compound; symmetry; system; method; result; experimental value
Sr₅Hf₂N₆; C2/m, No. 12; (130) slab; r²SCAN; surface energy γ 0.39 J m⁻²; -
NdCuSi; P6₃/mmc, No. 194; -; r²SCAN; "crystal density 6.43 g cm⁻³; E_hull (compound itself excluded from the hull) -43 meV per atom; DOS at E_F 0.43 per eV per atom"; -
Li₃Cu(C₆H₄O₃N)₄·4H₂O; P1, No. 1; -; r²SCAN+D4; "crystal density 1.75 g cm⁻³; E_hull (compound itself excluded from the hull) 277 meV per atom"; -
ZrNb2C2; C2/m; -; r²SCAN; bulk modulus K 200 GPa; -
Gd2Zr2O7; Cc; -; r²SCAN; "G 78 GPa; Young's modulus 205 GPa"; Gd2Zr2O7 (Fd-3m): shear modulus = 92 GPa (ultrasonic pulse-echo), Young's modulus = 205 GPa (powder)
InGaO3; R3m; -; r²SCAN; "crystal density 6.71 g cm⁻³; E_hull (compound itself excluded from the hull) 13 meV per atom; cohesive energy per atom 4.71 eV per atom"; -
ZrGeTe; P4/nmm; no spin; r²SCAN+rVV10; volume per atom 22.8 Å³ per atom; ZrGeTe (P4/nmm): volume = 21.42 Å³/atom (diffraction)
Ba₉Ni₄Sn₅O₂₇; R-3m, No. 166; -; HSE06; "calculated smallest direct gap 3.35 eV; calculated energy gap including spin-orbit interaction 3.27 eV"; -
TaW₂Mo₂; R-3m, No. 166; (10-10) slab; r²SCAN; WF 4.07 eV; -
AuTaWO6; C2221; -; r²SCAN+U; net spin moment 0.00 μ_B/atom; -
Bi2TeO6; P212121; (010) surface; r²SCAN; surface energy γ 0.44 J m⁻²; -
Co3FeNb2O9; P-3; -; HSE06; calculated band-gap energy 1.79 eV; -
YZr₂VO₈; I-42m, No. 121; -; r²SCAN; bulk modulus K 167 GPa; -
InIr(BO3)2; R-3; -; r²SCAN; bulk modulus K 203 GPa; -
Ca₃Ga₂As₂S₂; R-3m, No. 166; -; r²SCAN; E_form -1.52 eV per atom; -
Ti₅AlSb₃; Cmcm, No. 63; -; r²SCAN; bulk modulus K 115 GPa; -